DFT results

| crystal | symmetry | system | method | remark | result | observed |
|---|---|---|---|---|---|---|
| Nb3W3C5 | Cm, No. 8 | - | r2SCAN | doubtful: it includes the strain energy of another functional's geometry | formation energy -0.32 eV per atom | - |
| Ag5Pb2O6 | P-31m, No. 162 | Na_Ag center (3-fold site), 1 in every 10 substituted | PBEsol | - | density of states within about 0.4 eV of the Fermi level 0.111 states/eV per atom | - |
| ZrO2 | P42/nmc | (100) surface, 21.7 Å film | r2SCAN | - | surface energy 1.35 J/m² | ZrO2 (tetragonal, P42/nmc): mean surface energy = 0.9 J/m² (nanostructure, surface enthalpy, nanocrystalline samples, area from XRD crystallite size, oxide melt solution calorimetry) |
| BaZrO3 | I4/mcm | N substituting for O (6-fold site), 16.7% N | PBE0 | - | theoretical widest gap near the Fermi level 2.064 eV; theoretical gap between filled and empty levels 0.000 eV; net spin moment of the cell 1 μB; largest spin moment on one atom 0.615 μB | undoped BaZrO3 (cubic perovskite, Pm-3m): band gap = 4.74 eV (UV-visible transmittance) |
| TiGeSi | C2/c, No. 15 | (001) surface plane, 6.5 Å thick film | PBEsol | - | work function 4.02 eV | - |
| Hf2ZrS6 | R-3, No. 148 | Zr_Hf^{0} center, 36 atoms per supercell | PBE+D3(BJ) | - | mean outward shift of the defect site's first shell of neighbours 0.019 Å; largest shift of a host atom 0.021 Å | - |
| rhombohedral sodium metaniobate | R3c, No. 161 | - | LDA | - | lattice constant a 5.417 Å; lattice constant c 13.58 Å; density 4.731 g/cm³; mean distance to the nearest neighbour 1.980 Å; shortest distance between two atoms 1.890 Å | a = 5.481, c = 13.685 Å (12 K, neutron powder diffraction); NaNbO3 (lueshite, Pbcm): density = 4.44 g/cm³ |
| IrCoGeSi | P2_1, No. 4 | (100) surface plane, 13.9 Å thick film | PBEsol | doubtful: it includes the strain energy of another functional's geometry | surface energy 1.90 J/m² | - |